DFT results

Measurements on InAs (F-43m) find a shear modulus of 28 GPa and a Young's modulus of 74 GPa. indium arsenide (InAs) (space group No. 55) was studied in r²SCAN+rVV10, where its shear modulus equals 24 GPa and its Young's modulus equals 63 GPa.

Er2HfSeS4 (space group Pnma) was studied in DFT (r2SCAN), where its shear modulus equals 51 GPa and its Young's modulus equals 129 GPa.

Within DFT (PBEsol), Pt2CuAl4 (space group No. 166) is found to have a shear modulus of 38 GPa and a Young's modulus of 105 GPa.

Experiment gives ScAlO3 (perovskite, Pnma) a shear modulus of 140 GPa (isotropic aggregate). scandium aluminate (ScAlO3) (space group No. 185) was studied in DFT (r2SCAN), where its shear modulus equals 112 GPa and its Young's modulus equals 284 GPa.

Within DFT (r2SCAN), LiBa3Ta2O5(BO3)2F (space group Amm2) is found to have a shear modulus of 33 GPa and a Young's modulus of 90 GPa.

In the lab, Ta (Im-3m) shows a shear modulus of 69.2 GPa (bcc) and a Young's modulus of 185 GPa (bcc, 293 K). Within DFT (r2SCAN), α-tantalum is found to have a shear modulus of 66 GPa and a Young's modulus of 180 GPa.

ZnRh2Te4 (space group No. 227) was studied in r²SCAN+rVV10, where its shear modulus equals 34 GPa and its Young's modulus equals 89 GPa.

Within r²SCAN+rVV10, Cu2HfTe3 (space group C2/m) is found to have a shear modulus of 28 GPa and a Young's modulus of 72 GPa.

Within DFT (r2SCAN), Ba3Zn7O10 (space group No. 36) is found to have a shear modulus of 37 GPa and a Young's modulus of 99 GPa.

KAuH3 (space group I4/mmm) was studied in r²SCAN+rVV10, where its shear modulus equals 15 GPa and its Young's modulus equals 37 GPa.

Within DFT (r2SCAN), Cu3GaSe4 (space group No. 31) is found to have a shear modulus of 20 GPa and a Young's modulus of 56 GPa.

Na3IrB (space group No. 129) was studied in DFT (r2SCAN), where its shear modulus equals 19 GPa and its Young's modulus equals 45 GPa.

As measured, SiC (phase not stated) has a shear modulus of 170 GPa (polycrystal, 298 K) and a Young's modulus of 410 GPa (dense ceramic). Within DFT (r2SCAN), silicon carbide (SiC) (space group No. 58) is found to have a shear modulus of 188 GPa and a Young's modulus of 439 GPa.

When Cu3Sn (Pmmn) is measured, the shear modulus is 41.69 GPa (293 K, from Young's modulus and Poisson's ratio measured in compression) and the Young's modulus is 108.3 GPa (293 K, static compression test). Within r²SCAN+rVV10, Cu3Ti-type Cu3Sn is found to have a shear modulus of 48 GPa and a Young's modulus of 129 GPa.

Within r²SCAN+D4, Ti2Al2C (space group P-3m1) is found to have a shear modulus of 101 GPa and a Young's modulus of 242 GPa.

W2Si3O12 (space group C2/c) was studied in DFT (r2SCAN), where its shear modulus equals 41 GPa and its Young's modulus equals 91 GPa.

Ba3Bi4O12 (space group No. 229) was studied in DFT (r2SCAN), where its shear modulus equals 74 GPa and its Young's modulus equals 185 GPa.

In7GeO12 (space group No. 148) was studied in DFT (r2SCAN), where its shear modulus equals 60 GPa and its Young's modulus equals 162 GPa.

Within r²SCAN+U, LaGdTi2O7 (space group No. 4) is found to have a shear modulus of 79 GPa and a Young's modulus of 203 GPa.

Ba4Bi2S (space group Pbam) was studied in r²SCAN+rVV10, where its shear modulus equals 13 GPa and its Young's modulus equals 35 GPa.

palladium ditelluride (PdTe2) (space group No. 205) was studied in DFT (r2SCAN), where its shear modulus equals 24 GPa and its Young's modulus equals 65 GPa.

Cm2Fe3Ge (space group No. 166) was studied in DFT (r2SCAN), where its shear modulus equals 42 GPa and its Young's modulus equals 110 GPa.

Within r²SCAN+rVV10, InGa2N3 (space group No. 9) is found to have a shear modulus of 87 GPa and a Young's modulus of 225 GPa.

PrCu2Al3 (space group P6/mmm) was studied in DFT (r2SCAN), where its shear modulus equals 69 GPa and its Young's modulus equals 170 GPa.